Simulation summary

Calculations on MnZnSb [No. 11] with DFT (r2SCAN) yield a largest atomic magnetic moment of 3.69 μB, a μ_0M_s of 0.00 T, an absolute DOS spin polarization at EF of 0.00 % and a lowest energy among non-FM spin configurations, referenced to FM of -20 meV per magnetic atom.
Calculations on MnCo2Al4 [No. 166] with DFT (r2SCAN) yield a largest atomic magnetic moment of 3.17 μB, a μ_0M_s of 0.00 T, an absolute DOS spin polarization at EF of 0.00 % and a lowest energy among non-FM spin configurations, referenced to FM of -16 meV per magnetic atom.
With r²SCAN+U, we obtain for KCrV2O7 [No. 13] (remark: the magnetic order is undecided) a largest atomic magnetic moment of 2.38 μB, a μ_0M_s of 0.26 T and a lowest energy among non-FM spin configurations, referenced to FM of 0.0 meV per magnetic atom.
Calculations on SrCaCu(PO4)2 [No. 8] with r²SCAN+U yield a largest atomic magnetic moment of 0.72 μB, a μ_0M_s of 0.00 T and a lowest energy among non-FM spin configurations, referenced to FM of -11 meV per magnetic atom.
With DFT (r2SCAN), we obtain for Ba3V2O7 [No. 139] (remark: the magnetic order is undecided) a largest atomic magnetic moment of 0.83 μB, a μ_0M_s of 0.14 T and a lowest energy among non-FM spin configurations, referenced to FM of 0.0 meV per magnetic atom.
Calculations on Er6C3Te2 [C2/m] with DFT (r2SCAN) (remark: 4f moments left out; the magnetic order is undecided) yield a largest atomic magnetic moment of 0.03 μB, a μ_0M_s of 0.06 T and an absolute DOS spin polarization at EF of 21 %.
With DFT (r2SCAN), we obtain for Ce2Pt3Al5 [No. 36] a largest atomic magnetic moment of 0.82 μB, a μ_0M_s of 0.00 T, an absolute DOS spin polarization at EF of 0.00 % and a lowest energy among non-FM spin configurations, referenced to FM of -25 meV per magnetic atom.
With DFT (r2SCAN), we obtain for TbTiSi [No. 129] (remark: 4f moments left out) a largest atomic magnetic moment of 0.69 μB, a μ_0M_s of 0.04 T, an absolute DOS spin polarization at EF of 19 % and a lowest energy among non-FM spin configurations, referenced to FM of -5 meV per magnetic atom. In experiments on it, the ordered moment is 8.5 μB (for Tb, give or take 0.3, at 2 K, by neutron diffraction, on a powder).